DFT results

With GGA-PBEsol, we obtain for a (100)-oriented film of BaSr₈Ca₄ (with a thickness of about 7 Å, orientation given in the ordered crystal's own axes) a theoretical band gap of 0.00 eV. As measured, bulk ScTc2 (P63/mmc) has a band gap of 0 eV (a metal, no gap). Calculations on the (10-10) surface of C14 Laves phase ScTc2 in P63/mmc (4.5 Å film) with GGA-PBEsol yield a theoretical band gap of 0.00 eV. With r²SCAN, we obtain for the (11-20) face of Ir₃Co in R-3m (film thickness 6.7 Å) a theoretical band gap of 0.00 eV. Calculations on the (110) face of TiRuRhAl in F-43m (film thickness 6.4 Å) with HSE yield a theoretical band gap of 0.00 eV. With r2SCAN+rVV10, we obtain for the (010) face of Mg₅VRh₆ in Cmmm (film thickness 19.4 Å) a theoretical band gap of 0.00 eV. With HSE, we obtain for Ca₂YZn₃ in P4/mmm a theoretical band gap of 0.00 eV. Calculations on SrCaRuCuZn6 in Cm with r²SCAN yield a theoretical band gap of 0.00 eV. With HSEsol+SOC, we obtain for RaZnPF in P4/nmm a theoretical band gap of 0.96 eV. Calculations on MgZn2Cd2HgTe6 in Cm with evGW0@r2SCAN yield a theoretical band gap of 1.76 eV. With HSE, we obtain for La₂YIn₃Te₆ in C2/m a theoretical band gap of 0.69 eV. Calculations on Cu₇Ge in Immm with GGA-PBEsol yield a theoretical band gap of 0.00 eV. Calculations on the (100) face of ZrCu₂Si₂ in I4/mmm (film thickness 5.6 Å) with GGA-PBEsol yield a theoretical band gap of 0.00 eV. Calculations on the (11-20) face of PdAg in P-6m2 (film thickness 7.0 Å) with optB88-vdW yield a theoretical band gap of 0.00 eV. With r²SCAN, we obtain for the (001) face of Ta₆Cr₅Mn in Immm (film thickness 19.4 Å) a theoretical band gap of 0.00 eV. With r²SCAN, we obtain for SrPb₄Se₅ in Immm a theoretical band gap of 1.25 eV. Calculations on a sheet of Ga3SeS2 in Cm (1 layer) with LDA yield a theoretical band gap of 2.16 eV. With AM05, we obtain for the (101) face of Mn₃B₂ in P4/mbm (film thickness 7.7 Å) a theoretical band gap of 0.00 eV. With B1WC, we obtain for CdAl₄Sb₂As₂Se in Pm a theoretical band gap of 1.49 eV. With GGA-PBEsol, we obtain for TiNbCAs in P-6m2 a theoretical band gap of 0.00 eV. With MS1, we obtain for a (10-10)-oriented film of TiCu₂ (~7 Å thick, outermost Cu replaced by Ag) a theoretical band gap of 0.00 eV. Measurements on bulk OsAl (Pm-3m) find a band gap of 0 eV (a metal, no gap). With HSEsol, we obtain for the (110) surface of OsAl in Pm-3m (10.6 Å film) a theoretical band gap of 0.00 eV. With HISS, we obtain for CoNi₂B in P1 a theoretical band gap of 0.00 eV. With r2SCAN+rVV10, we obtain for the (110) surface of Ta2AuAl in P4/mmm (4.0 Å film) a theoretical band gap of 0.00 eV. With r²SCAN, we obtain for the (010) face of Ca₃Ga₂Ge₄ in C2/m (film thickness 8.2 Å) a theoretical band gap of 0.00 eV. With GGA-PBEsol, we obtain for CsRbHOCl in Cm a theoretical band gap of 3.18 eV. Calculations on Mo₇W₂Ir₃Pt₃Al₉ in P1 with GGA-PBEsol yield a theoretical band gap of 0.00 eV. With r²SCAN, we obtain for the (110) face of La₄AgAl in P4/mmm (film thickness 5.4 Å) a theoretical band gap of 0.00 eV. Calculations on the (10-10) face of ScAgTe₂ in P-3m1 (film thickness 10.8 Å) with HISS+SOC yield a theoretical band gap of 1.42 eV. With DSH, we obtain for ThZrTiO6 in Cm a theoretical band gap of 6.39 eV. Calculations on the (100) face of Pd₄Ge in Cmmm (film thickness 4.0 Å) with GGA-PBEsol yield a theoretical band gap of 0.00 eV. Calculations on In₂Te₅ in Cmc2₁ with LDA yield a theoretical band gap of 0.75 eV. With r²SCAN, we obtain for Co₃IrAlGa₃ in Pmmm a theoretical band gap of 0.00 eV.